{"compound": "ordered Ga₁.₅Al₀.₅O₃", "space_group": "R3, rhombohedral", "system": "neutral V(O) defect (site 2 of 2), 40-site supercell", "lab value": "Ga1.5Al0.5O3 (alloy, monoclinic beta, C2/m): band gap 5.15 eV (film, XPS energy loss onset)", "method": "DFT (PBEsol)", "computed largest eigenvalue gap in the neighborhood of the Fermi level [eV]": 2.666, "computed E_gap (HOMO-LUMO) [eV]": 2.666}
{"compound": "ordered Sn₁.₅Si₁.₅N₄", "space_group": "Pm, monoclinic", "method": "r2SCAN meta-GGA", "computed largest eigenvalue gap in the neighborhood of the Fermi level [eV]": 1.937, "computed E_gap (HOMO-LUMO) [eV]": 1.937}
{"compound": "Cd₂S₃SeZn₂", "space_group": "P3m1, trigonal", "system": "neutral V(Se) defect, 32-site supercell", "method": "HSE06@PBE", "computed largest eigenvalue gap in the neighborhood of the Fermi level [eV]": 1.995, "computed E_gap (HOMO-LUMO) [eV]": 1.995}
{"compound": "Mo₂S₅Se₃W₂", "space_group": "P3m1, trigonal", "method": "vdW-DF-C09", "computed largest eigenvalue gap in the neighborhood of the Fermi level [eV]": 0.525, "computed E_gap (HOMO-LUMO) [eV]": 0.525}
{"compound": "monoclinic ZrO2", "space_group": "P21/c", "lab value": "band gap 5.5 eV", "method": "rVV10", "computed largest eigenvalue gap in the neighborhood of the Fermi level [eV]": 3.612, "computed E_gap (HOMO-LUMO) [eV]": 3.612}
{"compound": "ordered Cd₀.₂₅Zn₀.₇₅O", "space_group": "Cm, monoclinic", "system": "neutral V(O) defect (site 5 of 8), 32-site supercell", "lab value": "Cd0.25Zn0.75O (alloy, P63mc): band gap 2.46 eV (film, near-band-edge luminescence)", "method": "DFT (PBE)", "computed largest eigenvalue gap in the neighborhood of the Fermi level [eV]": 0.477, "computed E_gap (HOMO-LUMO) [eV]": 0.477}
{"compound": "ordered Mg₀.₅Cd₀.₅S", "space_group": "R-3m, rhombohedral", "system": "neutral Oᵢ defect, 28-site supercell", "method": "LAK", "computed largest eigenvalue gap in the neighborhood of the Fermi level [eV]": 2.354, "computed E_gap (HOMO-LUMO) [eV]": 2.354}
{"compound": "AlAsInSb", "space_group": "P3m1, trigonal", "method": "PBE0", "computed largest eigenvalue gap in the neighborhood of the Fermi level [eV]": 0.821, "computed E_gap (HOMO-LUMO) [eV]": 0.821}
{"compound": "BrClK₂O₆", "space_group": "R3m, rhombohedral", "system": "neutral V(Cl) defect, 70-site supercell", "method": "r²SCAN+rVV10", "computed largest eigenvalue gap in the neighborhood of the Fermi level [eV]": 2.076, "computed E_gap (HOMO-LUMO) [eV]": 1.787}
{"compound": "AlGaO₃", "space_group": "R-3, rhombohedral", "lab value": "AlGaO3 (alloy, R-3c): band gap 6.45 eV (film, XPS energy-loss onset)", "method": "HSEsol", "computed largest eigenvalue gap in the neighborhood of the Fermi level [eV]": 5.883, "computed E_gap (HOMO-LUMO) [eV]": 5.883}
{"compound": "As₄GeSiZn₂", "space_group": "I-4, tetragonal", "system": "In(Si) defect, 1/4 substitution", "method": "r2SCAN meta-GGA", "computed largest eigenvalue gap in the neighborhood of the Fermi level [eV]": 0.869, "computed E_gap (HOMO-LUMO) [eV]": 0.000}
{"compound": "SnGe2SiO8", "space_group": "C2/m", "method": "HSE06@PBE", "computed largest eigenvalue gap in the neighborhood of the Fermi level [eV]": 4.123, "computed E_gap (HOMO-LUMO) [eV]": 4.123}
{"compound": "KCuO", "space_group": "I4/mmm", "method": "PW91", "computed largest eigenvalue gap in the neighborhood of the Fermi level [eV]": 1.328, "computed E_gap (HOMO-LUMO) [eV]": 1.328}
{"compound": "HfO₈TiZr₂", "space_group": "P-42m, tetragonal", "method": "HSE06 hybrid DFT", "computed largest eigenvalue gap in the neighborhood of the Fermi level [eV]": 5.087, "computed E_gap (HOMO-LUMO) [eV]": 5.087}
{"compound": "O₃SrTi", "space_group": "R3m, rhombohedral", "lab value": "O3SrTi (cubic perovskite, Pm-3m): band gap 3.2 eV", "method": "HSE06 hybrid DFT", "computed largest eigenvalue gap in the neighborhood of the Fermi level [eV]": 3.658, "computed E_gap (HOMO-LUMO) [eV]": 3.658}
{"compound": "Li₂NbO₆Ta", "space_group": "R3, rhombohedral", "system": "neutral Nb(Ta) defect, 40-site supercell", "method": "HSE06@PBE", "computed largest eigenvalue gap in the neighborhood of the Fermi level [eV]": 5.474, "computed E_gap (HOMO-LUMO) [eV]": 5.474}
{"compound": "ordered Ge₀.₂₅Si₀.₇₅", "space_group": "P-4m2, tetragonal", "method": "DFT (PBEsol)", "computed largest eigenvalue gap in the neighborhood of the Fermi level [eV]": 0.251, "computed E_gap (HOMO-LUMO) [eV]": 0.251}
{"compound": "ordered Mo₀.₅W₀.₅Se₂", "space_group": "P-6m2, hexagonal", "system": "neutral V(Se) defect (next to 3 Mo), 24-site supercell", "lab value": "Mo0.5W0.5Se2 (monolayer, P63/mmc): optical gap 1.65 eV (monolayer, 12 K, photoluminescence)", "method": "r²SCAN+rVV10", "computed largest eigenvalue gap in the neighborhood of the Fermi level [eV]": 0.296, "computed E_gap (HOMO-LUMO) [eV]": 0.296}
{"compound": "BiSbSeTe₂", "system": "neutral V(Se) defect (next to 1 Bi and 2 Sb) in a sheet, 20-site supercell", "method": "DFT (PBE)", "computed largest eigenvalue gap in the neighborhood of the Fermi level [eV]": 0.543, "computed E_gap (HOMO-LUMO) [eV]": 0.279}
{"compound": "2H-AlP", "system": "neutral Oᵢ defect, 48-site supercell", "lab value": "undoped AlP (phase not stated): band gap 2.45 eV (approximate)", "method": "HSE06 hybrid DFT", "computed largest eigenvalue gap in the neighborhood of the Fermi level [eV]": 2.497, "computed E_gap (HOMO-LUMO) [eV]": 2.497}
{"compound": "Al₃As₂Ga₂P₃", "space_group": "Cm, monoclinic", "method": "PBE+D3(BJ)", "computed largest eigenvalue gap in the neighborhood of the Fermi level [eV]": 1.467, "computed E_gap (HOMO-LUMO) [eV]": 1.467}
{"compound": "ordered Hf₀.₂₅Ti₀.₇₅O₂", "space_group": "Pm, monoclinic", "system": "neutral V(O) defect (site 6 of 8), 24-site supercell", "method": "DFT (PBEsol)", "computed largest eigenvalue gap in the neighborhood of the Fermi level [eV]": 2.603, "computed E_gap (HOMO-LUMO) [eV]": 0.143}
{"compound": "GeSb₂Te₄", "space_group": "R3m, rhombohedral", "system": "neutral Oᵢ defect, 28-site supercell", "method": "HSE06@PBE", "computed largest eigenvalue gap in the neighborhood of the Fermi level [eV]": 0.290, "computed E_gap (HOMO-LUMO) [eV]": 0.290}
{"compound": "ordered MoSe₁.₂₅S₀.₇₅", "space_group": "Cm, monoclinic", "system": "neutral V(S) defect (site 3 of 3), 24-site supercell", "method": "HSE06@PBE", "computed largest eigenvalue gap in the neighborhood of the Fermi level [eV]": 0.733, "computed E_gap (HOMO-LUMO) [eV]": 0.733}
{"compound": "S₅SeSn₂Zr", "space_group": "P3m1, trigonal", "system": "As(Se) defect, 1/4 substitution", "method": "r²SCAN+D3(BJ)", "remark": "doubtful: the moment doesn't fit the electron count, so bands are partly filled on this k-mesh", "computed largest eigenvalue gap in the neighborhood of the Fermi level [eV]": 0.252, "computed E_gap (HOMO-LUMO) [eV]": 0.000}
{"compound": "MnTiO3", "space_group": "R3c", "system": "Ag substituting for Mn, 1 in 8", "method": "TPSS", "computed largest eigenvalue gap in the neighborhood of the Fermi level [eV]": 0.709, "computed E_gap (HOMO-LUMO) [eV]": 0.000}
{"compound": "LiMnO₂", "space_group": "P2/c, monoclinic", "system": "neutral Liᵢ defect, 32-site supercell", "method": "HSE06 hybrid DFT", "computed largest eigenvalue gap in the neighborhood of the Fermi level [eV]": 2.179, "computed E_gap (HOMO-LUMO) [eV]": 0.000, "largest on-site spin moment [Bohr magnetons]": 4.151}
{"compound": "KLiO₆Ta₂", "space_group": "R3, rhombohedral", "method": "DFT (PBE)", "computed largest eigenvalue gap in the neighborhood of the Fermi level [eV]": 2.815, "computed E_gap (HOMO-LUMO) [eV]": 2.815}
{"compound": "ordered Ga₀.₈₇₅Al₀.₁₂₅As", "space_group": "Pm, monoclinic", "system": "neutral V(As) defect (site 5 of 6), 32-site supercell", "method": "DFT (PBEsol)", "remark": "doubtful", "computed largest eigenvalue gap in the neighborhood of the Fermi level [eV]": 0.257}
{"compound": "F₂HfN₂Zr", "space_group": "P-4m2, tetragonal", "system": "neutral V(Hf) defect, 24-site supercell", "method": "HSE06@PBE", "computed largest eigenvalue gap in the neighborhood of the Fermi level [eV]": 1.965, "computed E_gap (HOMO-LUMO) [eV]": 0.617, "total spin moment ms of the cell [Bohr magnetons]": 2, "largest on-site spin moment [Bohr magnetons]": 0.166}
{"compound": "Pb₈SSe₃Te₄", "space_group": "C2/m, monoclinic", "method": "r2SCAN meta-GGA", "computed largest eigenvalue gap in the neighborhood of the Fermi level [eV]": 0.751, "computed E_gap (HOMO-LUMO) [eV]": 0.751}
{"compound": "As₃K₅Sn", "space_group": "P2₁/c, monoclinic", "system": "neutral V(As) defect (6-fold site), 36-site supercell", "method": "DFT-LDA", "computed largest eigenvalue gap in the neighborhood of the Fermi level [eV]": 0.290, "computed E_gap (HOMO-LUMO) [eV]": 0.030}